Simulation summary

Calculations on monoclinic gallium(III) selenide (+0.8% (001) biaxial strain) with PET-OMAD-S+D3(BJ) (machine-learned potential) yield an average volume per atom of 23.3 Å³ per atom. Measurements on unstrained Ga2Se3 (Cc) find a volume of 24.56 Å³/atom (diffraction).
Calculations on Ta4WC2N3 (P3m1) with vdW-DF yield an average volume per atom of 11.3 Å³ per atom.
With MACE-MPA-0 (machine-learned potential), we obtain for trigonal BaSi2 (P-3m1) (-0.8% uniaxial strain along [11-20]) an average volume per atom of 25.6 Å³ per atom. Experiment gives unstrained BaSi2 (P-3m1) a volume of 25.20 Å³/atom (diffraction).
Calculations on Pb5STe4 (R-3m) with GGA-PBEsol yield an average volume per atom of 31.7 Å³ per atom.
With GGA-PBEsol, we obtain for Co2W (Cmcm, orthorhombic) an average volume per atom of 11.8 Å³ per atom.
Calculations on Bi2Sc4AsTe (Cmmm, orthorhombic) with r²SCAN+SOC yield an average volume per atom of 25.0 Å³ per atom.
With PET-OMAD-S (machine-learned potential), we obtain for Bi3AlIn2 (Cm, monoclinic) an average volume per atom of 27.9 Å³ per atom.
Calculations on Ga2Mg2Se5 (P-3m1, trigonal) with r²SCAN+D3(BJ) yield an average volume per atom of 23.0 Å³ per atom.
With r²SCAN+rVV10, we obtain for La2SeO5 (Aem2, orthorhombic) an average volume per atom of 16.5 Å³ per atom.
Calculations on mercury telluride (F-43m, cubic) (at 4 GPa) with LDA yield an average volume per atom of 31.3 Å³ per atom. As measured, HgTe (F-43m) at ambient pressure has a volume of 33.50 Å³/atom (diffraction).
With GGA-PBEsol, we obtain for Zn3Hg2S5 (R3m, rhombohedral) an average volume per atom of 21.5 Å³ per atom.
Calculations on wurtzite gallium phosphide (+1.5% (11-20) biaxial strain) with GFN1-xTB (tight binding) yield an average volume per atom of 23.0 Å³ per atom. When unstrained GaP (F-43m) is measured, the volume is 20.24 Å³/atom (diffraction).